Calculated properties

With PET-OMAD-S (machine-learned potential), we obtain for cubic diamond (C) ((110) biaxial strain, ε = -1.2%) a total energy per atom referenced to zero strain of 6.012 meV atom⁻¹ and a direction-averaged in-plane stress σ_ip (positive for tension) of -14.68 GPa.
With r2SCAN, we obtain for VPt in P4/mmm (+4.5% biaxial strain in the (100) plane) an average volume per atom of 15.1 Å³/atom. In experiments on unstrained VPt (P4/mmm), the volume is 14.08 Å³/atom (diffraction).
Calculations on In₂GaAl₂P₅ in I-4m2 (sheared by +2.25% between the [110] and [001] axes) with GFN1-xTB (tight binding) yield a total energy per atom referenced to zero strain of 1.464 meV atom⁻¹ and a shear stress of 0.901 GPa.
Calculations on SrSn₂Bi in P4/mmm with vdW-DF3-opt1 yield a lowest zone-centre optic mode frequency (negative when imaginary) of 17.79 cm^-1.
With MACE-MPA-0+D3(BJ) (machine-learned potential), we obtain for CuInS₂ in C2/m an average volume per atom of 22.4 Å³/atom. In the lab, CuInS2 (I-42d) shows a volume of 21.04 Å³/atom (diffraction).
Calculations on In₄AlAs₄Sb in R3m (sheared by +0.75% between the [1-100] and [11-20] axes) with r2SCAN (remark: without LO-TO splitting) yield a highest Γ-point phonon frequency of 357 cm^-1.
Calculations on Nb₂Ru in I4/mmm with MS2 yield a density of electronic states g(E) within roughly 0.2 eV on either side of the Fermi level of 0.830 states/eV per atom and an average band velocity magnitude at E_F of 4.274 10⁵ m/s.
With LDA, we obtain for VNi₅ in F-43m (lattice fixed to that of ZrNi₅) a computed E_gap of 0.00 eV.
Calculations on cubic AlP (uniaxially strained by +1% along [110]) with PBEsol yield a lowest zone-centre optic mode frequency (negative when imaginary) of 431.5 cm^-1, an average lattice thermal conductivity at 300 K of 85.92 W/mK and a directionally averaged lattice thermal conductivity at 300 K without isotope scattering of 85.92 W/mK. In the lab, unstrained AlP (F-43m) shows a thermal conductivity of 0.9 W/(cm K), or 90 W/(m K) (300 K).
With PBEsol, we obtain for MnNiCu₂ in I-4m2 an average volume per atom of 11.4 Å³/atom.
Calculations on K₆O₂S in P-31m with LDA yield an average volume per atom of 28.2 Å³/atom.
With PBEsol, we obtain for Cd₅MgS₄Se₂ in Pmm2 an electron band mass of 0.12 m_0.
Calculations on V₆RuCo in Pm-3 with PBEsol yield a lowest zone-centre optic mode frequency (negative when imaginary) of 169.2 cm^-1, an electron-phonon coupling parameter of 0.400 and an electron mean free path at 300 K of 3.529 nm.
Calculations on ordered InP₀.₂₅Sb₀.₇₅ in R3m ((0001) biaxial strain, ε = -1.5%) with r2SCAN yield a lowest zone-centre optic mode frequency (negative when imaginary) of 29.44 cm^-1.
With PBEsol, we obtain for HfZrNbN₃ in P6₃mc a ρ(300 K) of 38.8 uOhm cm.
With PBEsol, we obtain for CaMg5P4 in P-3m1 (+2.4% biaxial strain in the (0001) plane, other dimensions held) a lowest zone-centre optic mode frequency (negative when imaginary) of 82.64 cm^-1, an average high-frequency dielectric constant of 8.864, a directionally averaged long-wavelength refractive index of 2.977 and a birefringence n_∥ − n_⊥ relative to the optic axis of 0.087.